Calculated properties

When a random solid solution of CaAu₀.₅Cu₁.₅Si₂ in I4/mmm is calculated with r²SCAN, the V/N is 16.8 A^3/atom.

In experiments on Ga2MnS4 (C2/c), the volume is 20.77 Å³/atom (diffraction). We ran r²SCAN on defect chalcopyrite Ga₂MnS₄ and found that its V/N is 21.9 A^3/atom.

When a random solid solution of Ge₀.₈₈₁Sn₀.₁₁₉O₂ in P4₂/mnm is calculated with r²SCAN, the V/N is 9.6 A^3/atom.

When HoTmGeBr2 in P3m1 is calculated with r²SCAN+rVV10, the V/N is 27.8 A^3/atom.

We ran r²SCAN on full-Heusler MnCo₂Ge and found that its V/N is 11.5 A^3/atom.

When ZnZrO3 in R-3c is calculated with r²SCAN, the V/N is 12.0 A^3/atom.

We ran r²SCAN+rVV10 on GaMgBa₂ in R3m and found that its V/N is 42.7 A^3/atom.

When Pb2UO10P2 (P-1) is measured, the volume is 15.32 Å³/atom (diffraction). When parsonsite (Pb₂UO₁₀P₂) is calculated with r²SCAN, the V/N is 15.5 A^3/atom.

We ran r²SCAN on GaRuO4 in P21/c and found that its V/N is 10.3 A^3/atom.

We ran r²SCAN on MgCu₂O₄ in I4₁/a and found that its V/N is 9.6 A^3/atom.

When CdInI3 in C2/m is calculated with r²SCAN+rVV10, the V/N is 40.1 A^3/atom.

When a random solid solution of CaCo₀.₅Ni₁.₅Ge₂ in I4/mmm is calculated with r²SCAN, the V/N is 16.3 A^3/atom.

We ran r²SCAN+rVV10 on Os₂AgO₂Br₆ in Cm and found that its V/N is 22.8 A^3/atom.

We ran r²SCAN on HfBa₄O₆ in R3̄c and found that its V/N is 18.3 A^3/atom.

When a random solid solution of Ta₂V₀.₇₅Co₀.₂₅O₆ in P4₂/mnm is calculated with r²SCAN+U, the V/N is 11.6 A^3/atom.

When SrSb2F12 in C2 is calculated with r²SCAN+rVV10, the V/N is 14.9 A^3/atom.

Measurements on C5H3CoN8NaO2 (C2/c) find a volume of 12.08 Å³/atom (293 K, diffraction). When C₅H₃CoN₈NaO₂ in C2/c is calculated with r²SCAN+rVV10, the V/N is 11.5 A^3/atom.

When a random solid solution of Zr₀.₂₅Ti₀.₇₅ in P6₃/mmc is calculated with r²SCAN, the V/N is 18.8 A^3/atom.

We ran r²SCAN on a random solid solution of In₁.₈Lu₀.₂Si₂O₇ in C2/m and found that its V/N is 12.0 A^3/atom.

We ran r²SCAN+rVV10 on a random solid solution of Mn₀.₂₅Cd₀.₇₅Se in P6₃mc and found that its V/N is 27.5 A^3/atom.

When a random solid solution of CdO₀.₀₆₈Se₀.₉₃₂ in P6₃mc is calculated with r²SCAN+rVV10, the V/N is 27.3 A^3/atom.

When a random solid solution of Ta₀.₂₅Nb₀.₇₅B₂ in P6/mmm is calculated with r²SCAN, the V/N is 9.2 A^3/atom.

When a random alloy of Gd1.25Bi0.75Sn2O7 in Fd-3m is calculated with r²SCAN (remark: The cell didn't keep the structure that is given, since the atoms of one kind of site moved 0.17 Å together, so its values are those of a distorted form), the V/N is 13.3 A^3/atom.

We ran r²SCAN+rVV10 on ScPSe₂S₂ in P1̄ and found that its V/N is 23.3 A^3/atom.